## Sn2S3Se (P3m1), +0.5% biaxial strain in the (0001) plane
optB88-vdW results
volume: 25 Å³/atom

## Si2GeSn (P3m1), at 2 GPa
LDA+SOC results
volume: 23 Å³/atom

## Hf2ZrSnO8 (P1), +2.4% uniaxial strain along [001]
PET-OMat-S (machine-learned potential) results
volume: 12 Å³/atom

## FeCu (I4_1/amd)
DFT (PBE) results
volume: 12 Å³/atom

## BaCu2PAs (I4mm)
SevenNet-0 (machine-learned potential) results
remark: doubtful: it relaxed to a cell whose proportions differ from the given one's by over 8%
volume: 20 Å³/atom

## zinc-blende gallium(III) arsenide (F-43m)
DFT (PBEsol) results
volume: 23 Å³/atom
measured: volume = 22.59 Å³/atom (diffraction)

## θ-CuGa2, +1% uniaxial strain along [110]
DFT (PBE) results
volume: 16 Å³/atom
measured: unstrained CuGa2 (P4/mmm): volume = 15.59 Å³/atom (diffraction)

## KFe2As2 (I4/mmm), +0.5% uniaxial strain along [100]
DFT (PBEsol) results
volume: 19 Å³/atom

## hexagonal cadmium(II) sulfide
Stillinger-Weber (force field) results
volume: 25 Å³/atom
measured: volume = 25.12 Å³/atom (diffraction)

## Ti4CoAl7 (Pmmm)
PET-OMat-S (machine-learned potential) results
remark: not the ground state
volume: 15 Å³/atom

## MoVS4 (P-6m2), +1% biaxial strain in the (0001) plane
PBE+D3(BJ) results
volume: 17 Å³/atom

## Sr2GaBiO6 (Fm-3m)
DFT (PBEsol) results
volume: 13 Å³/atom

## BaVP2O8 (C2/c)
PBE+U results
volume: 14 Å³/atom

## Y3GaN4 (R-3m)
SevenNet-0 (machine-learned potential) results
volume: 14 Å³/atom

## AlB3N4 (Imm2), at 2 GPa
PBE+D3(BJ) results
volume: 9 Å³/atom

## Na2WO4 (Fd-3m)
SevenNet-l3i5 (machine-learned potential) results
volume: 14 Å³/atom
measured: volume = 13.59 Å³/atom (298 K, diffraction)

## SnPbSSe (R3m)
PET-OMAD-S (machine-learned potential) results
volume: 26 Å³/atom

## Zr10Ge7 (P-31m)
DFT (PBEsol) results
volume: 19 Å³/atom

## NbWS3Se (C2/m), +0.75% biaxial strain in the (100) plane
PBE+D3(BJ) results
volume: 19 Å³/atom

## InGa3N3As (P3m1), -1.2% uniaxial strain along [0001]
PET-OMAD-S (machine-learned potential) results
volume: 15 Å³/atom

## Ba2TiPbO6 (P4/mmm), at 15 GPa
r2SCAN meta-GGA results
volume: 13 Å³/atom

## Ti3CN2 (Immm), -1.2% biaxial strain in the (010) plane
MACE-MPA-0 (machine-learned potential) results
volume: 9 Å³/atom

## Ti5MoIr6 (Pm), +1.5% biaxial strain in the (010) plane
PET-OMAD-S (machine-learned potential) results
volume: 15 Å³/atom

## Cd4SSe2Te (Cm), -2% uniaxial strain along [010]
PET-MAD-S 1.6 (machine-learned potential) results
volume: 29 Å³/atom

## SiGeO4 (Cmmm)
PET-OMAD-S (machine-learned potential) results
volume: 9 Å³/atom

## TaNb2N3 (I4/mmm)
PET-OMat-S (machine-learned potential) results
volume: 11 Å³/atom

## Ti2NbN3 (P-3m1), +1.5% uniaxial strain along [0001]
BLYP results
volume: 10 Å³/atom

## TiNiSi2 (Pmn2_1), -0.8% biaxial strain in the (001) plane
DFT (PBEsol) results
volume: 13 Å³/atom

## PtPdGeSi (Pm), +1.6% uniaxial strain along [100]
PET-OMat-S (machine-learned potential) results
volume: 16 Å³/atom

## B20 ruthenium monosilicide
LAK results
volume: 13 Å³/atom

## HgZnO2 (P3m1)
revPBE results
volume: 15 Å³/atom

## reidite-type hafnium orthosilicate
DFT (PBE) results
volume: 10 Å³/atom
measured: HfSiO4 (I41/amd): volume = 10.73 Å³/atom (diffraction)